r²SCAN gives AgMgCr₄Se₈ in F4̄3m, No. 216 a mean Bader basin volume (Ag) of 22.7 Å³, a mean Bader basin volume (Mg) of 6.9 Å³, a mean Bader basin volume (Cr) of 10.9 Å³ and a mean Bader basin volume (Se) of 29.2 Å³. r²SCAN predicts that elpasolite Cs₂KYF₆ has an electrons per atom (filled shells, Cs 5p) of 5.9, a band centre from the valence band top (filled shells, Cs 5p) of -4.56 eV, an electrons per atom (filled shells, K 3p) of 6.0, a band centre from the valence band top (filled shells, K 3p) of -8.67 eV, an electrons per atom (filled shells, Y 4d) of 1.0 and a band centre from the valence band top (filled shells, Y 4d) of -1.13 eV. r²SCAN predicts that La₄Ni₂Ag in Cmcm, No. 63 has a formation energy of -0.18 eV/atom. r²SCAN gives Mn2Ni3P in R-3m a quadrupole coupling size (Ni) of 17.9 MHz, a highest NQR line (Ni) of 10.3 MHz, a field gradient Vzz (P) of -3.58 ×10²¹ V/m² and a field gradient's asymmetry (P) of 0.00. r2SCAN+rVV10 gives C5H6ClN3O in Pnma a volume of 10.3 Å³/atom. In experiments on C5H6ClN3O (Pnma), the volume is 10.77 Å³/atom (293 K, diffraction). r²SCAN predicts that Ti₂Ni₉Pt in P4/mmm, No. 123 has a nearest neighbours (Ti–Ni) of 2.50 Å, a nearest neighbours (Ni–Ni) of 2.52 Å and a nearest neighbours (Ni–Pt) of 2.53 Å. r2SCAN+rVV10 gives BiCO₃ in R3̄m, No. 166 a mean Bader basin volume (Bi) of 22.7 Å³, a mean Bader basin volume (C) of 3.1 Å³ and a mean Bader basin volume (O) of 13.6 Å³. r²SCAN gives ZnZrNb₂O₈ in P2, No. 3 an elastic constant (C44) of 55.8 GPa, an elastic constant (C55) of 85.8 GPa, an elastic constant (C66) of 29.4 GPa, an elastic constant (C15) of -1.4 GPa, an elastic constant (C25) of -17.1 GPa and an elastic constant (C35) of 8.8 GPa. r²SCAN predicts that NiCu₂Ga₈ in C2/m, No. 12 has a field gradient Vzz (Ni) of -1.51 ×10²¹ V/m², a field gradient's asymmetry (Ni) of 0.99, a quadrupole coupling size (Ni) of 5.93 MHz, a highest NQR line (Ni) of 3.42 MHz, a field gradient Vzz (Cu) of 0.98 ×10²¹ V/m² and a field gradient's asymmetry (Cu) of 0.95. r²SCAN gives Sr₂PbSnO₆ in P2₁/c, No. 14 an electrons per atom (filled shells, Sn 5p) of 0.9, a band centre from the valence band top (filled shells, Sn 5p) of -3.15 eV, an electrons per atom (filled shells, O 2p) of 5.1 and a band centre from the valence band top (filled shells, O 2p) of -1.42 eV. r²SCAN gives La2Zn2In in Cmmm a reflectance (450 nm) of 56 %, a reflectance (550 nm) of 58 %, a reflectance (633 nm) of 57 % and a reflectance (650 nm) of 56 %. r²SCAN predicts that Li8TaO6 in P-1 has a mean spins with what they induce (Ta) of 1 μB.